monoclinic AsSeCl (space group P2₁/m, #11) by SevenNet-0+D3(BJ) (machine-learned potential) (remark: doubtful: it relaxed to a cell whose proportions differ from the given one's by over 8%; without LO-TO splitting) -> top zone-centre optical mode 244 cm^-1
tetragonal NiSr₂O₂F₂ (space group I4/mmm, #139) by r²SCAN (remark: without LO-TO splitting) -> top zone-centre optical mode 472 cm^-1
tetragonal InCuSiS₄ (space group I4̄, #82) by PET-OMAD-S+D3(BJ) (machine-learned potential) (remark: without LO-TO splitting) -> top zone-centre optical mode 526 cm^-1
tetragonal Mo₅Lu (space group P4/mmm, #123) by PBEsol (remark: without LO-TO splitting) -> top zone-centre optical mode 262 cm^-1
rhombohedral zirconium(IV) sulfide (space group R3̄m, #166), under an applied pressure of 0.5 GPa by r2SCAN+D3(BJ) (remark: without LO-TO splitting) -> top zone-centre optical mode 328 cm^-1 [lab value: ZrS2 (P-3m1) at ambient pressure: highest zone-centre phonon 335 cm⁻¹ (Raman at room temperature)]
WIrO4 (space group Cmmm) by PBEsol (remark: without LO-TO splitting) -> top zone-centre optical mode 741 cm^-1
cubic Rb₆OTe₂ (space group Fm3̄m, #225), in the Cs₆OTe₂ lattice by r2SCAN+D3(BJ)-ATM (remark: without LO-TO splitting) -> top zone-centre optical mode 280 cm^-1
trigonal Sn₃Pb₃S₄Se₂ (space group P3m1, #156) by LDA (remark: without LO-TO splitting) -> top zone-centre optical mode 234 cm^-1